[DFT (PBEsol)] SrRuO3 (I4/mcm), -1.2% uniaxial strain along [100]: density of states N(E) averaged over approximately EF ± 0.2 eV = 0.542 states/eV per atom, spin polarization ratio near the Fermi energy = -19.00 %, maximum local spin moment = 1.098 μ_B, total energy per atom referenced to zero strain = 1.109 meV atom⁻¹, stress along the uniaxial loading direction (positive for tension) = -2.275 GPa [experiment: unstrained SrRuO3 (Pnma): ordered moment = 1.4 μB (for Ru, neutron powder diffraction)]
[SCAN] Fe₂PdPt (Pmmm): density of states N(E) averaged over approximately EF ± 0.2 eV = 0.598 states/eV per atom, Fermi velocity averaged over the Fermi surface = 4.964 10⁵ m/s, spin polarization ratio near the Fermi energy = -50.70 %, maximum local spin moment = 3.201 μ_B
[DFT (PBEsol)] Cu₂GaIN₂ (I4̄m2): density of states N(E) averaged over approximately EF ± 0.2 eV = 0.385 states/eV per atom
[revPBE] BaZrIn6 (P4/mmm): density of states N(E) averaged over approximately EF ± 0.2 eV = 0.484 states/eV per atom
[DFT (LDA)] alpha-iron: density of states N(E) averaged over approximately EF ± 0.2 eV = 0.955 states/eV per atom, Fermi velocity averaged over the Fermi surface = 4.288 10⁵ m/s, spin polarization ratio near the Fermi energy = 39.51 %, modulus of rigidity (Hill average) = 117.2 GPa, E_VRH = 305.6 GPa, C11 = 365.6 GPa [experiment: shear modulus = 80 GPa (99.9+% purity), Young's modulus = 205 GPa (polycrystal, mean of compiled measurements), C11 = 233 GPa (α, single crystal)]
[DFT (PBE)] Co3NiAl4 (R3), -0.5% uniaxial strain along [11-20]: density of states N(E) averaged over approximately EF ± 0.2 eV = 0.764 states/eV per atom, total energy per atom referenced to zero strain = 0.187 meV atom⁻¹, stress along the uniaxial loading direction (positive for tension) = -0.855 GPa
[DFT (LDA)] NbMoS3Se (P3m1), +1.2% biaxial strain in the (0001) plane: density of states N(E) averaged over approximately EF ± 0.2 eV = 0.460 states/eV per atom
[DFT (PBE)] GePdPt₃Si₃ (Pm), +2% uniaxial strain along [100], other dimensions held: density of states N(E) averaged over approximately EF ± 0.2 eV = 0.239 states/eV per atom